Crystal & Symmetry & experiment & Method & Remark & Magnetic moment per atom [μ_B/atom] \\
\hline
NaAgC₂O₆ & I4/mmm & - & DFT-r2SCAN & - & 0.00 \\
NbLaSr₂O₆ & R3 & - & r²SCANh & - & 0.00 \\
FeSrO₃ & P6₃/mmc & FeSrO3 (Pm-3m): saturation moment per atom 0.7 μB (in a saturating field, 4 K, pulsed-field magnetization along [111]) & DFT-r2SCAN & - & 0.67 \\
FeTaP & P6̄2m & - & DFT-r2SCAN & - & 0.00 \\
CrK₂Te₂ & C2/m & - & DFT-r2SCAN & - & 0.80 \\
La₂CsCl₅ & I4/mcm & - & DFT-r2SCAN & - & 0.00 \\
SnCo₂Hf₂ & P4/mbm & - & DFT-r2SCAN & - & 0.00 \\
MnCuF₆ & I4/mmm & - & DFT-r2SCAN & - & 0.00 \\
BaSr4S5 & Immm & - & r²SCANh & - & 0.00 \\
AgMg₃ & Pm3̄m & - & DFT-r2SCAN & - & 0.00 \\
LaNb3O6 & Cm & - & DFT-r2SCAN & - & 0.00 \\
FeZr₃B₅ & Amm2 & - & DFT-PBE & - & 0.00 \\
Mn₂MgAs₂ & P3̄m1 & - & DFT-r2SCAN & - & 0.00 \\
CsK2Au3S3 & Cmcm & - & r²SCAN+rVV10 & - & 0.00 \\
elpasolite YNaCs₂Br₆ & - & - & DFT-PBE & - & 0.00 \\
LaOF & P4₂/mmc & - & DFT-HSE06 & - & 0.00 \\
GaTcTi₂ & P4/mmm & - & DFT-r2SCAN & - & 0.00 \\
BiAgSe₂ & Pnma & - & r²SCAN+D4 & - & 0.00 \\
SnNi₄Zr & F4̄3m & - & DFT-r2SCAN & - & 0.11 \\
Ta₆TeSe₂ & C2/m & - & r²SCAN+rVV10 & - & 0.00 \\
Sc₃SiC & Pm3̄m & - & DFT-r2SCAN & - & 0.00 \\
Zn₂EuAs₂ & P3̄m1 & saturation moment per atom 1.4 μB (trigonal, single crystal, 2 K, VSM magnetization) & DFT-r2SCAN & the magnetic order is undecided & 1.40 \\
ordered ThTeBr₀.₅Cl₁.₅ & Cm & - & r²SCAN+rVV10 & - & 0.00 \\
Mn₂NI & Pna2₁ & - & r²SCAN+rVV10 & - & 0.00 \\
TaNa₃S₄ & P4̄2₁c & - & DFT-PBE & - & 0.00 \\
YBC₃ & Pbam & - & DFT-PBE & - & 0.00 \\
NaB₂CN & Pmmn & - & DFT-r2SCAN & - & 0.00 \\
Au3TlIn8 & Pm-3m & - & DFT-r2SCAN & - & 0.00 \\
CaRbSb & P6₃/mmc & - & r²SCAN+rVV10 & - & 0.00 \\
TiAlCdGdO₆ & Pc & - & r²SCAN+U & the magnetic order is undecided & 0.70 \\
LiCo6SbN2 & Fm-3m & - & DFT-r2SCAN & - & 0.78 \\
Mo₂NbCsS₆ & Pmm2 & - & r²SCAN+rVV10 & - & 0.00 \\